With DFT (PBEsol), we obtain for LiAl7 (space group #123) a net magnetization of 0.00 μB per atom.

With HSE06 with spin-orbit coupling, we obtain for HgTaWS4 (space group #38) a HSE06 spin splitting at the conduction band minimum of 43 meV, a HSE06 band gap including spin-orbit coupling of 0.10 eV, a VBM spin splitting (HSE06) of 412 meV, an E_g^dir − E_g (HSE06+SOC) of 0.18 eV and a HSE06 VBM valley splitting of 412 meV.

With DFT (r2SCAN), we obtain for MnCoGa2 (space group #139) (remark: the magnetic order is undecided) a net magnetization of 0.00 μB per atom. Experimentally, MnCoGa2 (Fm-3m) has a saturation moment per atom of 0.335 μB (5 K, magnetometry).

With DFT (r2SCAN), we obtain for Cs2ZrAs2O6 (space group #164) a ΔH_f of -2.17 eV/atom.